DFT results

MoSe4V (P-6m2) by DFT-LDA -> calculated energy band gap 0.00 eV
PtS2, nanosheet, bilayer, 180° twist, S above subsurface S by rev-vdW-DF2 (remark: doubtful) -> electron affinity 4.78 eV
CoIr (P-3m1), superlattice with a 2 + 2 repeat by r²SCAN -> electronic density of states near the Fermi level (within about 0.4 eV) 0.967 states/eV per atom, electron spin polarization in an energy window around E_F -9.71 %, highest spin moment of any atom 1.929 μB
Bi2GeSeTe3, nanosheet, parallel-stacked bilayer, Te on top of Se by rev-vdW-DF2 -> unit cell dimension a 4.269 Å, average nearest-neighbor distance 3.000 Å, thickness between the outermost atoms 24.85 Å, center-to-center interlayer distance 13.86 Å
InAlGaN2Sb (Cm), 1 + 1 superlattice by revTPSS -> calculated energy band gap 0.00 eV
PtTe, nanosheet, 180°-twisted bilayer, Te-on-Pt stacking by DFT-LDA -> electronic density of states near the Fermi level (within about 0.2 eV) 0.515 states/eV per atom, bilayer binding energy 0.613 J/m2
Mo6SiGe (F4132), 2 + 2 superlattice by DFT-LDA -> electronic density of states near the Fermi level (within about 0.4 eV) 0.445 states/eV per atom
HfZrNb2Se8 (P2/m) by DFT-LDA -> electronic density of states near the Fermi level (within about 0.4 eV) 0.469 states/eV per atom
CsO2Rb (Pmmn), superlattice with a 1 + 1 repeat by GGA-PBE -> directionally averaged hole effective mass (harmonic mean) 2.793 m_0
HgPbTe2, nanosheet, parallel-stacked bilayer, Te on top of Te by rev-vdW-DF2 (remark: doubtful) -> electron affinity 4.94 eV
HfSTe, nanosheet, 180°-twisted bilayer, Te-on-Hf stacking by DFT-LDA (remark: doubtful) -> work function 5.04 eV
In3Ga3P5As (Cm), 1 + 1 superlattice by MACE-MPA-0+D3(BJ) (machine-learned potential) -> bulk modulus 74 GPa
LaNbO8ScTa (Cm), superlattice with a 1 + 1 repeat by SevenNet-l3i5 (machine-learned potential) -> Voigt–Reuss–Hill shear modulus 44.51 GPa, Young's modulus E in the Hill approximation 112.6 GPa, ω_max(Γ) of the simulation cell 885.2 cm⁻¹, isotropic Poisson ratio (VRH) 0.265, longitudinal wave speed c_L in a polycrystal 4.910 km/s, transverse sound velocity v_t of the polycrystalline aggregate 2.775 km/s
Ge by GGA-PBEsol -> cell volume per atom 22.8 Å³ per atom [measured: volume 22.64 Å³/atom (298 K, diffraction)]
I3PbTl (Cmcm) by HSE06@PBE -> calculated energy band gap 2.73 eV [measured: band gap 2.3 eV]
Ni2SSe (R3m), superlattice with a 1 + 1 repeat by LAK -> electronic density of states near the Fermi level (within about 0.4 eV) 0.510 states/eV per atom
GeSiTe2Th2 (P4/mmm), superlattice with a 1 + 1 repeat by GGA-PBEsol -> bulk modulus 85 GPa
N2NbTa (Pmm2), superlattice with a 2 + 2 repeat by MACE-MPA-0 (machine-learned potential) -> Voigt–Reuss–Hill shear modulus 144.4 GPa, Young's modulus E in the Hill approximation 378.8 GPa, isotropic Poisson ratio (VRH) 0.311, longitudinal wave speed c_L in a polycrystal 6.787 km/s, transverse sound velocity v_t of the polycrystalline aggregate 3.552 km/s, Debye temperature from elastic constants 532.7 K
MoS2, sheet by PBE+D3(BJ) -> E_form -0.93 eV atom⁻¹
B4Fe2MnNi (Pm), superlattice with a 1 + 1 repeat by r²SCAN -> calculated energy band gap 0.00 eV
CdPdTiZn (Pmm2) by PET-MAD-S 1.6 (machine-learned potential) -> E_form -0.23 eV atom⁻¹
MnCrRhCo (P4/mmm), 2 + 2 superlattice by DFT-LDA -> electronic density of states near the Fermi level (within about 0.4 eV) 1.129 states/eV per atom, electron spin polarization in an energy window around E_F 44.96 %, highest spin moment of any atom 3.025 μB
AlGaN4Sc2 (P3m1), superlattice with a 2 + 2 repeat by GGA-PBEsol -> D_calc 4.021 g cm⁻³, average nearest-neighbor distance 1.962 Å, unit cell dimension a 3.342 Å, length of lattice vector c 20.72 Å, average distance between Al and its 4 nearest neighbours 1.960 Å, average distance between Ga and its 4 nearest neighbours 1.990 Å
Ti2TaNbCu2Ru2 (Pmm2), 2 + 2 superlattice by r²SCAN -> average distance between Cu and its 8 nearest neighbours 2.679 Å